Within rVV10, Ga₂S₃ in #36 is found to have a V/N of 20.8 A^3/atom. When Ga2S3 (Cc) is measured, the volume is 21.34 Å³/atom (294 K, diffraction).

Within HSE12, CdHgSeTe in #160 is found to have a V/N of 32.0 A^3/atom.

V₃B₄ in #71 (uniaxial strain ε = -1% along [100]) was studied in HISS, where its V/N equals 8.1 A^3/atom. Experiment gives unstrained V3B4 (Immm) a volume of 8.62 Å³/atom (295 K, diffraction).

Within HSE06, Sn₄PbGeSi₂ in #8 ((001) in-plane biaxial strain of +1.5%) is found to have a V/N of 30.3 A^3/atom.

TiNb₂Mn₃ in #123 (uniaxial strain ε = +0.5% along [100]) was studied in SevenNet-l3i5 (machine-learned potential), where its V/N equals 14.0 A^3/atom.

La₃Y₃InGa₂Ge₃ in #5 ((001) in-plane biaxial strain of +3%) was studied in r2SCAN+rVV10+SOC, where its V/N equals 27.1 A^3/atom.

Within PBEsol, Ti₄N in #65 is found to have a V/N of 14.2 A^3/atom.

Within HSE06, Cs₂MnCl₄Br₂ in #139 is found to have a V/N of 33.3 A^3/atom.